* A15 V$_3$Si, -3% biaxial strain in the (111) plane: r2SCAN atomic volume 12.5 Å³/atom [experiment: unstrained V3Si (Pm-3n): volume = 13.03 Å³/atom (diffraction)]
* Mg$_2$CdZn$_3$O$_6$ (space group P3m1): PBE softest optical mode frequency at q = 0 (negative if unstable) 55.19 cm-1
* AlBNSb (space group P$\bar{6}$m2): optB88-vdW atomic volume 20.6 Å³/atom
* Sc$_3$InN$_4$ (space group R$\bar{3}$m), +3.6% uniaxial strain along [1-100]: PET-OMat-S (machine-learned potential) energy relative to the unstrained structure 14.16 meV per atom, axial stress under uniaxial loading (tensile positive) 10.37 GPa
* InGaSe$_2$ (space group P3m1), +1.5% uniaxial strain along [11-20]: PBEsol+D3(BJ) atomic volume 25.4 Å³/atom
* Mo$_2$CoNi (space group Pmmm): PBE density of states N(E) averaged over approximately E$_F$ ± 0.2 eV 0.759 states/eV per atom
* InAl2N3 (space group Cmc21), +2% biaxial strain in the (001) plane, other dimensions held: PBE calculated energy band gap 1.88 eV
* Ru$_6$GeSi$_2$ (space group P$\bar{6}$2m): PBE enthalpy of formation -0.17 eV atom⁻¹
* InGa2P2As (space group Imm2), -2.4% uniaxial strain along [100]: PBE atomic volume 23.4 Å³/atom
* SnSi$_2$Ge$_3$ (space group Imm2), +2.4% biaxial strain in the (001) plane, other dimensions held: MACE-MPA-0 (machine-learned potential) softest optical mode frequency at q = 0 (negative if unstable) 74.09 cm-1
* α-cristobalite GeO$_2$, -0.8% biaxial strain in the (001) plane: r2SCAN calculated energy band gap 3.73 eV [experiment: unstrained GeO2 (rutile, P42/mnm): optical gap = 5.35 eV (direct-allowed transition)]
* TlNaBa$_2$I$_6$ (space group P4/mmm): PBE hole effective mass (harmonic mean over directions) 1.790 m_e
* AlAsO$_4$ (space group P3$_2$21), on the lattice of AlPO4: rSCAN electron effective mass m* 0.49 m_e
* Mn$_3$NiP (space group P4/mmm): PBE (remark: not the ground state) total magnetic moment per atom 1.85 μB per atom
* CaMn$_4$O$_8$ (space group R$\bar{3}$m), +0.5% biaxial strain in the (0001) plane: PBEsol atomic volume 11.7 Å³/atom
* MgTc$_4$O$_8$ (space group R$\bar{3}$m): PBEsol ρ 6.397 g/cm3, average distance from each atom to its closest neighbor 2.044 Å, unit-cell edge length a 5.420 Å, unit-cell edge length c 16.65 Å, avg. NN distance at the Tc site (6 neighbors) 2.047 Å
* MnPS3 (space group C2/m): rev-vdW-DF2 calculated min. direct gap 0.478 eV [experiment: band gap = 3.0 eV (monoclinic)]
* Pb$_2$AlTaO$_6$ (space group P4/mmm): r2SCAN (remark: doubtful) electron effective mass m* 0.44 m_e
* MnCrS$_2$Br$_2$, 2D sheet, on the lattice of CoCrS2Br2: r2SCAN calculated energy band gap 0.00 eV
* Re$_3$Al (space group Cmcm): r2SCAN enthalpy of formation 0.00 eV atom⁻¹
* LiGaO$_2$ (space group P6$_3$/mmc): PBE atomic volume 11.1 Å³/atom [experiment: LiGaO2 (Pna21): volume = 10.75 Å³/atom (diffraction)]
* CaLa$_4$ZnSe$_8$ (space group I$\bar{4}$): PBE electron effective mass m* 0.27 m_e
* NbW$_2$Si$_6$ (space group C222): PBEsol density of states N(E) averaged over approximately E$_F$ ± 0.2 eV 0.254 states/eV per atom
* GeSiC$_2$ (space group R3m): LAK enthalpy of formation 0.06 eV atom⁻¹
* Pb$_2$SnTiO$_6$ (space group Pmm2): SevenNet-0 (machine-learned potential) softest optical mode frequency at q = 0 (negative if unstable) -27.22 cm-1
* zinc-blende GeC, -1.5% biaxial strain in the (110) plane: HSE06@PBE calculated min. direct gap 4.751 eV
* Pd3PtNiSi5 (space group P4mm): PBE calculated energy band gap 0.00 eV
* clinopyroxene MgGeO$_3$ (space group C2/c): HSE06@PBE calculated energy band gap 4.52 eV [experiment: MgGeO3 (Pbca): optical gap = 5.68 eV (polycrystal, 295 K, diffuse reflectance)]
* VNbC$_2$ (space group P$\bar{6}$m2), -4.5% biaxial strain in the (0001) plane: AM05 total magnetic moment per atom 0.00 μB per atom
* Te-I, -1.2% uniaxial strain along [1-100]: LDA energy relative to the unstrained structure 0.457 meV per atom, axial stress under uniaxial loading (tensile positive) -0.418 GPa
* In$_4$GaP$_4$As (space group Imm2): SCAN atomic volume 24.9 Å³/atom
* AlGa$_3$B$_4$N$_4$P$_4$ (space group P$\bar{6}$m2), +3% biaxial strain in the (0001) plane, other dimensions held: mBJ calculated min. direct gap 0.947 eV